First-principles data

When skutterudite IrAs₃ is calculated with OFR2, the formation energy is -0.47 eV/atom. When Li2SiO3 in Cmc21 (on the r2SCAN structure) is calculated with RPA, the formation energy is -2.79 eV/atom. As measured, it has a formation enthalpy of -1649.5 kJ/mol (single crystal, 298.15 K). We ran HSE06+D3 on VNaSi₂O₆ in C2/c and found that its formation energy is -2.82 eV/atom. When the Ni-Ti-Sn compound Ni₂TiSn in Fm3̄m is calculated with HSE06, corrected for spin-orbit coupling, the formation energy is -0.50 eV/atom. In experiments on it, the formation enthalpy is -187 kJ/mol, or -0.485 eV/atom (298 K, direct reaction calorimetry). When AuGa2 in Fm-3m is calculated with revTPSS, the formation energy is -0.19 eV/atom. When Sr2Bi2O5 in Pnma is calculated with B3LYP, the formation energy is -2.10 eV/atom. We ran r2SCAN+D3 on LaPO4 in P21/c and found that its formation energy is -3.34 eV/atom. In the lab, it shows a formation enthalpy of -1994 kJ/mol (powder, 298 K, oxide melt solution calorimetry). We ran HSE06, corrected for spin-orbit coupling on Tl2Cd2(SO4)3 in P213 and found that its formation energy is -1.38 eV/atom. When the Zr-Pd compound ZrPd in Cmcm is calculated with optB88-vdW, the formation energy is -0.69 eV/atom. In experiments on ZrPd (Cm), the formation enthalpy is -122.6 kJ/mol, or -0.6353 eV/atom (high-temperature mixing calorimetry at 1400 K). When tetragonal BaTiO3 in P4mm is calculated with MS2, the formation energy is -3.26 eV/atom. In the lab, BaTiO3 (P4mm) shows a formation enthalpy of -1660 kJ/mol (298 K, Barin's thermochemical tables). We ran PBEsol on Fe2B2O5 in P-1 and found that its formation energy is -1.72 eV/atom. When TlTaS3 in Pnma is calculated with PBE, the formation energy is -0.80 eV/atom.